## Co4GaGe3 (No. 146), (11-20)-plane biaxial strain: +2%, cell clamped out of plane
DFT (LDA) results
net spin moment: 0.10 μB per atom

## Mg2SSe (No. 123), under uniaxial strain of +0.75% in the [110] direction
DFT-PBE results
remark: without LO-TO splitting
highest Γ-point phonon frequency: 271 cm⁻¹

## bismuth trisulfide (No. 62), +2% uniaxial deformation along [010], cell otherwise fixed
PBE+D3(BJ) results
CBM effective mass: 0.40 m0
expt.: Bi2S3 (Pnma): electron mass = 0.76 m_e (polycrystal, 3.4e+19 carriers per cm³, 295 K)

## TiNbSi2 (No. 71), (001) plane strained biaxially by +0.5%
optB86b-vdW results
density of electronic states g(E) within roughly 0.2 eV on either side of the Fermi level: 0.475 states/eV per atom
average band velocity magnitude at E_F: 5.459 10⁵ m/s

## GaAlNSb (P3m1)
DFT-r2SCAN results
density of electronic states g(E) within roughly 0.2 eV on either side of the Fermi level: 0.232 states/eV per atom

## EuSnN2 (No. 156), (0001) plane strained biaxially by +1.6%
DFT-PBEsol results
average band velocity magnitude at E_F: 0.892 10⁵ m/s
highest spin magnetic moment among all atomic sites: 6.437 μB

## ilmenite-type manganese metastannate (No. 148), +1.5% uniaxial deformation along [1-100], cell otherwise fixed
DFT (LDA) results
highest spin magnetic moment among all atomic sites: 4.731 μB

## PtMoTe4 (No. 10), at p = 1 GPa
rev-vdW-DF2 results
density of electronic states g(E) within roughly 0.2 eV on either side of the Fermi level: 0.687 states/eV per atom

## hexagonal cadmium telluride
Stillinger-Weber (force field) results
G_H: 19.94 GPa
aggregate Young's modulus Y (VRH): 51.75 GPa
elastic stiffness c11: 70.51 GPa
elastic stiffness c12: 30.30 GPa
elastic stiffness c13: 26.89 GPa
elastic stiffness c33: 74.06 GPa
expt.: CdTe (F-43m): shear modulus = 14.2 GPa; CdTe (cubic, F-43m): Young's modulus = 36.52 GPa

## Ga2Al3Sb5 (No. 119), at p = 6 GPa
DFT-PBE results
cell volume per atom: 27.3 A^3/atom

## Mg3ZnS4 (No. 12), (010) plane strained biaxially by -1.2%
DFT-PBEsol results
calculated smallest direct gap: 1.871 eV

## NbMoO4 (No. 12), (010) plane strained biaxially by -2.4%
DFT-PBEsol results
density of electronic states g(E) within roughly 0.4 eV on either side of the Fermi level: 0.263 states/eV per atom
E_strained − E_unstrained: 22.88 meV per atom
mean biaxial stress (tension positive): -14.06 GPa

## AlInO3 (No. 167)
DFT-PBE results
heat of formation: -2.15 eV per atom

## Al2NP (R-3m)
DFT-PBEsol results
cell volume per atom: 11.8 A^3/atom

## Hf2GeO6 (No. 71)
SevenNet-0 (machine-learned potential) results
cell volume per atom: 10.4 A^3/atom

## rhombohedral BFO
r²SCANh results
calculated smallest direct gap: 3.039 eV
highest spin magnetic moment among all atomic sites: 4.068 μB
expt.: ordered moment = 3.7 μB (perovskite, for Fe, neutron diffraction)

## Ga4P2AsSb (R3m)
GFN1-xTB (tight binding) results
lowest zone-center optical phonon frequency (negative if imaginary): 29.83 cm⁻¹

## V2WCN2 (No. 38), (001) plane strained biaxially by +1.5%
DFT-PBEsol results
density of electronic states g(E) within roughly 0.2 eV on either side of the Fermi level: 0.124 states/eV per atom
E_strained − E_unstrained: 10.63 meV per atom
mean biaxial stress (tension positive): 12.25 GPa

## SnTiSe4 (No. 82)
DFT-r2SCAN results
CBM effective mass: 0.62 m0

## WMoS3Se (P3m1), +2% biaxial strain in the (0001) plane, other dimensions held
PBE+D3(BJ) results
harmonic mean of the directional hole effective masses: 0.664 m0
E_strained − E_unstrained: 11.47 meV per atom
mean biaxial stress (tension positive): 5.179 GPa

## Y2Ti2O5S2 (I4/mmm), at 4 GPa
DFT-PBEsol results
remark: without LO-TO splitting
highest Γ-point phonon frequency: 901 cm⁻¹

## HfNbCN (No. 160), under uniaxial strain of -1.5% in the [1-100] direction
TPSS results
density of electronic states g(E) within roughly 0.2 eV on either side of the Fermi level: 0.328 states/eV per atom
average band velocity magnitude at E_F: 6.729 10⁵ m/s

## AuCu3-type YSn3 (Pm-3m)
DFT-PBEsol results
remark: doubtful
density of electronic states g(E) within roughly 0.2 eV on either side of the Fermi level: 0.458 states/eV per atom
average band velocity magnitude at E_F: 7.106 10⁵ m/s

## PtHgSeTe (No. 123), using the PtPbSeTe cell parameters
DFT-PBEsol results
density of electronic states g(E) within roughly 0.2 eV on either side of the Fermi level: 0.560 states/eV per atom
average band velocity magnitude at E_F: 8.255 10⁵ m/s

## TaZrCN (No. 160)
DFT-PBE results
density of electronic states g(E) within roughly 0.2 eV on either side of the Fermi level: 0.292 states/eV per atom
average band velocity magnitude at E_F: 7.792 10⁵ m/s

## Cd3GaC (No. 221)
DFT-r2SCAN results
density of electronic states g(E) within roughly 0.2 eV on either side of the Fermi level: 0.351 states/eV per atom
G_H: 13.43 GPa
aggregate Young's modulus Y (VRH): 37.77 GPa
elastic stiffness c11: 84.49 GPa
elastic stiffness c12: 58.22 GPa
elastic stiffness c44: 13.63 GPa

## SnGe5Si2 (No. 8)
DFT-PBEsol results
remark: doubtful: it includes the strain energy of another functional's geometry
heat of formation: 0.04 eV per atom

## Sr2ZrHfO6 (No. 124)
DFT (LDA) results
calculated band-gap energy: 3.64 eV

## IrCu3 (Cmmm), at 4 GPa
AM05 results
density of electronic states g(E) within roughly 0.2 eV on either side of the Fermi level: 0.549 states/eV per atom
average band velocity magnitude at E_F: 5.105 10⁵ m/s

## yttrium tantalate (No. 115), at p = 5 GPa
GW (G0W0@PBE) results
calculated band-gap energy: 3.68 eV
expt.: YTaO4 (phase not stated) at ambient pressure: optical gap = 5.0 eV (luminescence excitation spectrum)

## TaNbO4 (Cmmm), at 6 GPa
DFT-PBEsol results
distance from O to its farthest first-shell neighbor: 2.055 angstrom
volumetric strain: -2.167 %

## AgAu2 (No. 63)
DFT-PBE results
cell volume per atom: 17.9 A^3/atom